DFT results

| Formula | Space group | System | Method | Theoretical smallest direct gap [eV] | measured |
|---|---|---|---|---|---|
| orthorhombic BaSrHf2O6 | Imm2 | at a pressure of 20 GPa | HSE03 | 5.451 | - |
| cubic RbPbBr3 | Pm-3m | - | HSE06@PBE | 2.123 | - |
| ZrSSe | P3m1 | - | r2SCAN | 1.511 | - |
| cubic CsCdCl3 | Pm-3m | - | MS2 | 2.803 | CsCdCl3 (P63/mmc): optical gap 4.75 eV (optical absorption) |
| enargite-type Cu3PS4 | - | under +4.5% shear between [100] and [001] | PBE0 | 3.036 | - |
| trigonal ScIn2GaN4 | P3m1 | at a pressure of 5 GPa | HSE06 | 1.976 | - |
| SI | Aea2 | - | r2SCAN+D3(BJ) | 1.839 | - |
| Zr2Co2PSb | R3m | - | GW (G0W0 from PBE) | 1.358 | - |
| rutile (TiO2) | - | - | TASK | 2.531 | smallest direct gap 3.2 eV (rutile) |
| In2AsP | P3m1 | +1% biaxial strain in the (0001) plane | B3PW91 | 0.951 | - |
| 1T-SnSe2 | P-3m1 | - | optB88-vdW | 0.490 | smallest direct gap 1.62 eV (CdI2 type, single crystal, 300 K, forbidden direct transitions, optical absorption edge) |
| trigonal CaMg2Sb2 | P-3m1 | uniaxially strained by +2.4% along [1-100], zero transverse strain | GW (G0W0 from PBE) | 1.822 | - |
| cubic WO3 | - | - | HSE06@PBE | 3.226 | WO3 (P21/c): smallest direct gap 3.5 eV (direct optical gap, photoelectrochemical) |
| trigonal ScCu2GaO4 | P312 | - | LDA | 1.672 | - |
| tetragonal Sn2SbTaO6 | I4/m | - | HSE06@PBE | 2.128 | - |
| trigonal GaAlN2 | P3m1 | -1% (0001) biaxial strain | PBEsol+D3(BJ) | 2.901 | - |